Calculated properties

compound	space group	system	method	result	experiment
PbTa2	I4/mmm	-	PET-MAD-S 1.6 (machine-learned potential)	average volume per atom 19.8 A^3/atom	-
Ge2Ta2Y	I4/mmm	-	mBEEF	formation enthalpy -0.56 eV/atom	-
MgHgBe2Te4	P3m1	-	evGW0@r2SCAN	calculated smallest direct gap 1.876 eV	-
Pd5Ta4Zn	Cmmm	-	PET-OMat-S (machine-learned potential)	VRH shear modulus G 51.72 GPa; VRH-averaged elastic modulus E 141.1 GPa; VRH Poisson's ratio 0.364; isotropic aggregate V_P 4.215 km/s; isotropic aggregate V_S 1.950 km/s; θ_D from elastic constants 258.8 K	-
monoclinic O3Sc2	-	-	LDA	calculated smallest direct gap 3.699 eV	O3Sc2 (Ia-3): optical gap 5.65 eV (polycrystal, Tauc analysis of the UV absorption edge)
SiTeY2	P4/mmm	-	LDA	minimum optical phonon frequency ω_min at the Γ point (imaginary modes negative) 69.99 cm-1	-
In2Sb2SeTe5	Pm	-	HSE06+D3(BJ)	average volume per atom 28.9 A^3/atom	-
3R-MoS2	-	-	rev-vdW-DF2	calculated smallest direct gap 1.730 eV	-
A15 Nb3Pt	Pm-3n	-	PET-OMAD-S (machine-learned potential)	average volume per atom 16.9 A^3/atom	volume 17.13 Å³/atom (diffraction)
PdRu7Si4	I-42m	at the lattice parameters of PdPt7Si4	PBEsol	minimum optical phonon frequency ω_min at the Γ point (imaginary modes negative) 99.55 cm-1	-
HfNb3P2	I4mm	-	PET-OMAD-S (machine-learned potential)	VRH shear modulus G 38.90 GPa; VRH-averaged elastic modulus E 108.9 GPa; elastic stiffness coefficient c11 201.8 GPa; elastic stiffness coefficient c12 201.4 GPa; elastic stiffness coefficient c13 120.5 GPa; elastic stiffness coefficient c33 358.6 GPa	-
Ag2Ge2LaSr	P-3m1	-	r2SCAN	density of electronic states g(E) within roughly 0.2 eV on either side of the Fermi level 0.575 states/eV per atom; Drude ħω_p (rms average over x, y and z) 2.981 eV; ω_p (basal plane) 3.543 eV; intraband plasma frequency ω_p (E ∥ c) 1.245 eV; ρ × λ (directional average) 25.79 10⁻¹⁶ Ω m²; ρ_0λ within the basal plane 18.27 10⁻¹⁶ Ω m²	-